First-principles data

Compound  Symmetry  Case  Method  Remark  Result  lab value
hafnium disulfide  R-3m, rhombohedral  -1% uniaxial strain along [0001]  PBE0  -  theoretical lowest direct bandgap 3.727 eV  -
HfRaO3  Pm-3m, cubic  -  HSE06  doubtful: it includes the strain energy of another functional's geometry  ΔE_f -3.4 eV per atom  -
MAX-phase niobium gallium carbide  -  -1.5% biaxial strain in the (0001) plane  HISS  -  volume per atom 14 Å3/atom  -
Al5Ni4Ti  P4/mmm, tetragonal  -  HSE06  -  theoretical VBM–CBM gap 0.0 eV  -
Ta3Cu  P4/mmm  -  HSE06  -  bulk elastic modulus 190 GPa  -
HgBaAsH  P4/nmm, tetragonal  -  HSE03  doubtful: it relaxed to a cell whose proportions differ from the given one's by over 8%  near-Fermi-level density of states (DOS, window half-width ≈ 0.2 eV) 0.075 states/eV per atom  -
PtZrSSe3  P3m1, trigonal  +2.25% biaxial strain in the (0001) plane  HSE06+D3(BJ)  -  volume per atom 22 Å3/atom  -
CaSrS4  P2/c, monoclinic  -  SevenNet-0 (machine-learned potential)  -  ΔE_f -1.3 eV per atom  -
ceria (cerium dioxide)  Fm-3m, cubic  -1.5% uniaxial strain along [001]  PBEsol  -  elastic strain energy 3.044 meV/atom; uniaxial normal stress (compression negative) -4.663 GPa  -
LiNaS  F-43m, cubic  -  PBEsol  -  static ε_r 8  -
WC-type ZrSe  P-6m2, hexagonal  -  HISS  -  volume per atom 20 Å3/atom  -
ZnRuNb  P6_3/mmc, hexagonal  -  PBEsol  without LO-TO splitting  highest Γ-point phonon frequency 272 1/cm  -
BiAgNa2  Cmcm, orthorhombic  -  PBEsol  -  ΔE_f -0.3 eV per atom  -
Ga3NiPt2Y3  P-62m, hexagonal  -  HSE06  -  theoretical VBM–CBM gap 0.0 eV  -
ZrHfGe2As2  P4mm, tetragonal  -  OFR2  -  near-Fermi-level density of states (DOS, window half-width ≈ 0.2 eV) 0.337 states/eV per atom  -
HfSnS2Se2  C2, monoclinic  -  r2SCAN  doubtful: it includes the strain energy of another functional's geometry  ΔE_f -0.9 eV per atom  -
ScBiSb2Se2Te4  Pm  +1% biaxial strain in the (010) plane  r2SCAN+D3(BJ)  -  elastic strain energy 1.073 meV/atom; average of the two in-plane principal stresses (tension taken as positive) 0.541 GPa  -
tungsten triselenide  Im-3, cubic  -3% biaxial strain in the (001) plane, other dimensions held  PBEsol  -  lowest zone-center optical phonon frequency (negative if imaginary) 92.78 1/cm  -
HfAu4Ga  Cmmm  -  HSE03  -  theoretical VBM–CBM gap 0.0 eV  -
PtRu3  Pm-3m, cubic  -  LDA  -  near-Fermi-level density of states (DOS, window half-width ≈ 0.4 eV) 0.991 states/eV per atom; alloy formation energy referenced to the Fm-3m phases of platinum and ruthenium -28.77 meV/atom  -
CdNi6Ta  P4/mmm, tetragonal  -  PBEsol+SOC  -  near-Fermi-level density of states (DOS, window half-width ≈ 0.2 eV) 0.871 states/eV per atom  -
AgCuIn2Se4  I-4  -  optPBE-vdW  -  theoretical VBM–CBM gap 0.0 eV  AgCuIn2Se4 (alloy, I-42d): band gap 1.09 eV (film, 300 K, optical transmission)
MoCrTa4Ti4  P-1, triclinic  -3.6% biaxial strain in the (001) plane, other dimensions held  r2SCAN  -  lowest zone-center optical phonon frequency (negative if imaginary) 97.19 1/cm  -
PbZnCu2S4  I-4, tetragonal  -  PBEsol  metallic, and in good metals electrons carry most of the heat; the lattice part leaves out scattering by electrons, so may be too high  lowest zone-center optical phonon frequency (negative if imaginary) 71.23 1/cm; Tr(κ_L)/3 at 300 K 6.894 W/mK; lattice thermal conductivity perpendicular to the c axis at 300 K 7.214 W/mK; c-axis κ_lat at 300 K 6.254 W/mK; mean κ_lat of the monoisotopic crystal at T = 300 K 6.971 W/mK  -
Sr2Si3Ge  Pmm2  -  HSE06  -  near-Fermi-level density of states (DOS, window half-width ≈ 0.2 eV) 0.289 states/eV per atom  -
CuCo2Ni3  P-3m1, trigonal  -  PBEsol  doubtful: the cell is unstable against strain in DFT  elastic stiffness coefficient c11 334.2 GPa; elastic stiffness coefficient c12 201.2 GPa; elastic stiffness coefficient c13 110.9 GPa; elastic stiffness coefficient c33 425.7 GPa; elastic stiffness coefficient c44 25.38 GPa  -
AlAgCo2  P3m1, trigonal  +2% uniaxial strain along [1-100]  WC  -  magnetization M 0.8 μB/atom  -
Ti2HfBa3P6  C2/m, monoclinic  -  LDA  doubtful: it includes the strain energy of another functional's geometry  ΔE_mix vs. R-3m BaTiP2 and R-3m BaHfP2 8.209 meV/atom  -
Nb2HfSi6  C222, orthorhombic  -  HSEsol  -  theoretical VBM–CBM gap 0.0 eV  -
Mg2Ba2Te3Se  Pm, monoclinic  -  PBEsol+D3(BJ)  doubtful  electron effective mass 0.49 m_e  -
SrPb2O2I2  C2/m  +1% biaxial strain in the (001) plane  EV93  -  theoretical VBM–CBM gap 2.8 eV  -
C40 TaSi2  P6422  -  PBEsol+SOC  -  near-Fermi-level density of states (DOS, window half-width ≈ 0.2 eV) 0.356 states/eV per atom  -